Simulation summary

With PBEsol, we obtain for Cu [Fm-3m] a density of electronic states g(E) within roughly 0.2 eV on either side of the Fermi level of 0.299 states/eV per atom, an average Fermi velocity of 10.87 10⁵ m/s, an isotropic shear modulus μ (Hill approximation) of 60.30 GPa, an isotropic Young's modulus in the Voigt–Reuss–Hill (VRH) scheme of 161.7 GPa, a single-crystal elastic constant C11 of 210.3 GPa and a single-crystal elastic constant C12 of 148.7 GPa. In experiments on it, the shear modulus is 46 GPa (298 K, annealed), the Young's modulus is 129.8 GPa (isotropic), the C11 is 166.1 GPa (single crystal) and the C12 is 121.4 GPa (single crystal, 300 K).
Calculations on hexagonal close-packed Lu (+3% biaxial strain in the (0001) plane, other dimensions held) with revPBE yield a density of electronic states g(E) within roughly 0.2 eV on either side of the Fermi level of 1.663 states/eV per atom and an average Fermi velocity of 3.056 10⁵ m/s.
Calculations on SrGaSiH [P3m1] (+1% biaxial strain in the (0001) plane) with PBE yield a CBM effective mass of 0.26 m_0.
Calculations on ScSe [Fm-3m] (on the lattice of LaSe) with PBE (remark: without LO-TO splitting) yield an ω_max(Γ) of 52 cm-1.
With r2SCAN, we obtain for alpha-Zr a density of electronic states g(E) within roughly 0.2 eV on either side of the Fermi level of 0.851 states/eV per atom, an average Fermi velocity of 3.755 10⁵ m/s, a direction-averaged Drude plasma frequency of 4.074 eV, a bare in-plane plasma frequency ωp,ab of 3.945 eV, an unscreened plasma frequency along c of 4.319 eV and a product of resistivity and electron mean free path, averaged over directions of 14.51 10⁻¹⁶ Ω m².
With PBE+D4, we obtain for carobbiite (KF) a volume per atom of 20 Å³/atom. Experimentally, it has a volume of 19.11 Å³/atom (diffraction).
Calculations on NiAs-type SnCu [P6₃/mmc] (at 6 GPa) with LDA yield a density of electronic states g(E) within roughly 0.2 eV on either side of the Fermi level of 0.279 states/eV per atom, an average Fermi velocity of 11.81 10⁵ m/s, a direction-averaged Drude plasma frequency of 8.457 eV, a bare in-plane plasma frequency ωp,ab of 8.795 eV, an unscreened plasma frequency along c of 7.736 eV and a product of resistivity and electron mean free path, averaged over directions of 8.872 10⁻¹⁶ Ω m².
With rSCAN, we obtain for TiSiC₂ [P4̄m2] (+2% biaxial strain in the (110) plane, other dimensions held) a hole effective mass mh* harmonically averaged over directions of 1.263 m_0, an E_strained − E_unstrained of 11.54 meV/atom and a mean in-plane stress σ∥ (positive = tensile) of 7.827 GPa.
Calculations on MgSnO₂ [R3m] with LDA yield a volume per atom of 15 Å³/atom.
Calculations on 2H-AlN (+2% biaxial strain in the (0001) plane, other dimensions held) with r2SCAN+rVV10 yield a computed Eg of 4.5 eV. In the lab, unstrained AlN (2H, P63mc) shows a band gap of 6.2 eV (300 K).
Calculations on CoB [Pm3̄m] with PBEsol yield a volume per atom of 7 Å³/atom. As measured, CoB (Pnma) has a volume of 7.86 Å³/atom (diffraction).
With PBEsol, we obtain for scheelite-type CaMoO₄ an isotropic shear modulus μ (Hill approximation) of 36.53 GPa, an isotropic Young's modulus in the Voigt–Reuss–Hill (VRH) scheme of 95.44 GPa, a single-crystal elastic constant C11 of 144.5 GPa, a single-crystal elastic constant C12 of 65.41 GPa, a single-crystal elastic constant C13 of 49.21 GPa and a single-crystal elastic constant C33 of 126.8 GPa. As measured, it has a shear modulus of 39.9 GPa (powellite, single crystal, 298 K, isotropic average), a Young's modulus of 103 GPa, a C11 of 144.7 GPa (tetragonal, single crystal, 298 K), a C12 of 66.4 GPa (single crystal), a C13 of 44.6 GPa (single crystal) and a C33 of 126.5 GPa (tetragonal, single crystal, 298 K).
With PBEsol, we obtain for hcp Cd a phonon contribution to the basal-plane electrical resistivity at 300 K of 8.954 μΩ·cm, a c-axis resistivity due to electron-phonon scattering at 300 K of 13.34 μΩ·cm, an electron-phonon coupling constant λ of 0.605 and an electron mean free path (EMFP) at 300 K of 12.50 nm. Experiment gives it a resistivity of 6.8 μΩ cm (in the basal plane, 298 K), a resistivity of 7.73 μΩ cm (along c, 273 K) and an electron–phonon coupling constant of 0.38 (by McMillan's formula, inverted McMillan formula from Tc and the Debye temperature).
Calculations on Li₄HCl₃ [Pm3̄m] with PET-OMAD-S (machine-learned potential) yield a volume per atom of 15 Å³/atom.
Calculations on Li [Fm3̄m] with PET-OMAD-S (machine-learned potential) yield an isotropic shear modulus μ (Hill approximation) of 6.42 GPa, an isotropic Young's modulus in the Voigt–Reuss–Hill (VRH) scheme of 16.61 GPa, a single-crystal elastic constant C11 of 17.17 GPa, a single-crystal elastic constant C12 of 11.54 GPa, a single-crystal elastic constant C44 of 11.03 GPa and a Poisson's ratio (Hill) of 0.294. When Li (Im-3m) is measured, the Young's modulus is 11.47 GPa. When Li (bcc, Im-3m) is measured, the shear modulus is 4.3 GPa. When Li (phase not stated) is measured, the Poisson's ratio is 0.359 (83 K).
Calculations on Ti2NbTaN4 [Cmmm] with PBEsol yield a density of electronic states g(E) within roughly 0.2 eV on either side of the Fermi level of 0.415 states/eV per atom, an isotropic shear modulus μ (Hill approximation) of 183.7 GPa, an isotropic Young's modulus in the Voigt–Reuss–Hill (VRH) scheme of 463.4 GPa, a Poisson's ratio (Hill) of 0.261, a longitudinal wave velocity of the polycrystalline aggregate of 7.998 km/s and a polycrystalline transverse sound velocity of 4.549 km/s.